KCo2Se2 (space group I4/mmm), at 1.5 GPa | r2SCAN | density of states within about 0.2 eV of the Fermi level: 0.459 states/eV per atom | spin polarisation near the Fermi level: 4.99 % | largest spin moment on one atom: 1.924 μB; vs observed: KCo2Se2 (I4/mmm): ordered moment = 0.6 μB (for Co, give or take 0.1, at 3.5 K, by neutron diffraction, on a powder)
Ta (space group Fm-3m) | EAM (force field) | volume: 18.3 Å³ per atom; vs observed: Ta (P-421m): volume = 18.41 Å³/atom (diffraction)
rock-salt thallium monoiodide | rSCAN (remark: doubtful: it includes the strain energy of another functional's geometry) | energy relative to the Cmcm structure: -2.80 meV/atom
WHfCSi (space group R3m), on the lattice of WTiCSi | PW91 | density of states within about 0.2 eV of the Fermi level: 0.516 states/eV per atom | mean Fermi velocity: 4.112 10⁵ m/s
SrO (space group P63/mmc), started as P63/mmc | PBE0@PBE | theoretical smallest direct gap: 5.492 eV; vs observed: SrO (phase not stated): smallest direct gap = 5.79 eV (2 K, at X)
Zn2TeSe (space group P-4m2), -1% biaxial strain in the (100) plane | PBE (remark: doubtful) | mean electronic relative permittivity: 8.339
CuF₄Sb (space group Cmmm) | PW91 (remark: without LO-TO splitting) | highest zone-center phonon: 406 cm⁻¹
CsCuO₂ (space group Cmcm), +0.75% biaxial strain in the (001) plane | PET-MAD-S 1.6 (machine-learned potential) | energy relative to the unstrained cell: 0.515 meV/atom | mean in-plane stress, positive in tension: 0.516 GPa
MgO₆Ti₂Zn (space group R3) | PBE | volume: 10.6 Å³ per atom
ordered Ge₀.₂₅Si₀.₇₅O₂ (space group Immm), +3% shear strain between [010] and [001] | r2SCAN | hole mass (harmonic mean over directions): 1.341 m_e
ZrTiSnSe6, sheet, +1.2% biaxial strain in its plane | HSE06 | theoretical band gap: 1.05 eV
stannite Cu2HgSnSe4 (space group I-42m), +3% uniaxial strain along [001] | PBEsol | energy relative to the unstrained cell: 2.207 meV/atom
GaGe2SbTe5 (space group P3m1), +1.5% biaxial strain in the (0001) plane | rVV10 | volume: 30.3 Å³ per atom
Ga5AlAs6 (space group Cm) | PET-OMat-S (machine-learned potential) | volume: 23.8 Å³ per atom
zinc-blende gallium monoarsenide, +1.5% shear strain between [110] and [001] | PBEsol (remark: without LO-TO splitting) | highest zone-center phonon: 265 cm⁻¹; vs observed: unstrained GaAs (F-43m): highest zone-centre phonon = 268.2 cm⁻¹ (far-infrared ellipsometry)
HI (space group Cmc21) | LDA | theoretical band gap: 3.36 eV